{"compound": "InB3O6", "space_group": "C2", "method": "r²SCAN", "elastic constant C44 [GPa]": 6.8, "elastic constant C55 [GPa]": 12.9, "elastic constant C66 [GPa]": 74.5, "elastic constant C15 [GPa]": -13.4, "elastic constant C25 [GPa]": -13.5, "elastic constant C35 [GPa]": -25.1}
{"compound": "Hg2PuO5", "space_group": "C2/c", "method": "r²SCAN", "magnitude of m_s(Pu) with SOC [Bohr magnetons]": 1.56, "net spin moment with SOC [μB per formula unit]": 1.86}
{"compound": "Zr4Co3Ni", "space_group": "Pmm2", "method": "r²SCAN", "remark": "metallic, and in good metals electrons carry most of the heat", "bulk modulus divided by modulus of rigidity": 4.48, "longitudinal sound velocity [km s⁻¹]": 4.75, "S-wave velocity V_S [km s⁻¹]": 1.97, "Debye sound velocity v_D [km s⁻¹]": 2.23, "Θ_D [K]": 261, "theoretical minimum κ_L [W/mK]": 0.75}
{"compound": "Ca2 Ni1 Pd1 Zn1", "space_group": "Imm2", "method": "r²SCAN", "calculated VBM–CBM gap [eV]": 0.00}
{"compound": "SrAg2Al", "space_group": "R-3m", "method": "r²SCAN", "formation energy [eV atom⁻¹]": -0.26}
{"compound": "C26H28N6O4S2", "space_group": "P-1", "method": "r2SCAN+rVV10", "mean C Bader volume [Å³]": 9.6, "mean H Bader volume [Å³]": 5.8, "mean O Bader volume [Å³]": 18.1, "mean N Bader volume [Å³]": 15.4, "mean S Bader volume [Å³]": 15.6}
{"compound": "Ag1 Mn1 Te2", "space_group": "P1", "method": "r2SCAN+rVV10", "magnitude of m_s(Mn) with SOC [Bohr magnetons]": 3.93}
{"compound": "ordered In0.75Ga0.25P", "space_group": "P-43m", "method": "GW (G₀W₀@r2SCAN)", "calculated VBM–CBM gap [eV]": 1.61, "experiment": "In0.75Ga0.25P (P63mc): band gap = 1.6 eV (nanostructure, 10 K, photoluminescence assigned to band-to-band emission)"}
{"compound": "B1 S3 Te4 Y8", "space_group": "R-3m", "method": "r2SCAN+rVV10", "mean Y Bader volume [Å³]": 16.2, "mean B Bader volume [Å³]": 26.4, "mean Te Bader volume [Å³]": 38.6, "mean S Bader volume [Å³]": 28.1}
{"compound": "Ag1 S2 Se1 Y4", "space_group": "P2/m", "method": "r²SCAN", "g(E_F) [per eV per atom]": 0.61}
{"compound": "Ca2 In1 Y1", "space_group": "P4mm", "method": "r²SCAN", "formation energy [eV atom⁻¹]": -0.28}
{"compound": "Fe1 Ni2 Te3", "space_group": "P2_1/m", "method": "r2SCAN+rVV10", "resistivity–mean free path product along the worst axis [×10⁻¹⁶ Ω m²]": 50.9, "current spin polarisation P [%]": 54}
{"compound": "Ca1 Mg3 Zn8", "space_group": "P3m1", "method": "r²SCAN", "shear modulus [GPa]": 36.8, "Young's modulus (Y) [GPa]": 93.7, "Poisson's ratio": 0.27, "ρ [g/cm3]": 5.21, "hydrostatic bulk modulus [GPa]": 68.5, "elastic anisotropy index Aᵁ": 0.17}
{"compound": "Co4 Si6 Sr1", "space_group": "I-42m", "method": "r²SCAN", "g(E_F) [per eV per atom]": 0.36}
{"compound": "C22H18N4O2", "space_group": "P-1", "method": "r2SCAN+rVV10 shifted to the HSE06 gap", "refractive index in the long-wavelength limit": 1.88, "electronic dielectric constant": 3.53, "index of refraction at 589 nm": 1.99, "birefringence in the long-wavelength limit": 0.391, "Δn at 589 nm": 0.525, "photon energy at which the direct absorption coefficient reaches 1 μm⁻¹ [eV]": 2.46}
{"compound": "Se1 Sn1", "space_group": "I4mm", "method": "r2SCAN+rVV10", "ρ [g/cm3]": 6.10, "experiment": "Se1 Sn1 (orthorhombic distorted rock salt, Pnma): density = 6.18 g/cm³ (300 K)"}
{"compound": "Ca1 Ge1", "space_group": "Cmcm", "method": "r²SCAN", "Ge–Ge nearest-neighbor distance [Å]": 2.58, "NN Ca–Ge separation [Å]": 3.10}
{"compound": "Ga2 Ir4 La3", "space_group": "C2/m", "method": "r²SCAN", "remark": "metallic, and in good metals electrons carry most of the heat", "bulk modulus divided by modulus of rigidity": 4.12, "longitudinal sound velocity [km s⁻¹]": 3.65, "S-wave velocity V_S [km s⁻¹]": 1.56, "Debye sound velocity v_D [km s⁻¹]": 1.76, "Θ_D [K]": 189, "theoretical minimum κ_L [W/mK]": 0.49}
{"compound": "Cs2 Pd3 S6 Th1", "space_group": "Fmmm", "method": "r2SCAN+rVV10", "barycentre of the filled part of the Th 5f band referenced to the valence band edge E_v [eV]": -1.48, "S 3p PDOS per atom integrated over occupied states": 4.6, "barycentre of the filled part of the S 3p band referenced to the valence band edge E_v [eV]": -2.41}
{"compound": "Mo1 O8 S2", "space_group": "P-1", "method": "r2SCAN+U+rVV10", "net magnetization [μ_B/atom]": 0.18}
{"compound": "In1 La2 Si2", "space_group": "Pbam", "method": "r²SCAN", "La 5d partial density of states at the Fermi level per eV per La atom": 0.45, "La 4f partial density of states at the Fermi level per eV per La atom": 0.069, "In 5s partial density of states at the Fermi level per eV per In atom": 0.11, "In 5p partial density of states at the Fermi level per eV per In atom": 0.23, "Si 3p partial density of states at the Fermi level per eV per Si atom": 0.14}
{"compound": "S5 Sn2 Tl2", "space_group": "C2/c", "method": "r2SCAN+rVV10 shifted to the HSE06 gap", "calculated excess of the optical onset over the energy gap [eV]": 0.33, "photon energy at which the direct absorption coefficient reaches 10 μm⁻¹ [eV]": 2.85, "α at 589 nm (direct transitions only) [per μm]": 0.00, "ideal PCE at 0.5 μm absorber thickness (direct transitions only) [%]": 13.2}
{"compound": "Co1 Hf1 In1 Pt1", "space_group": "F-43m", "method": "r²SCAN", "net magnetization [μ_B/atom]": 0.00}
{"compound": "Rb1 Te1 Tl1", "space_group": "Pnma", "method": "r2SCAN+rVV10", "NN Tl–Te separation [Å]": 3.19, "NN Rb–Te separation [Å]": 3.71}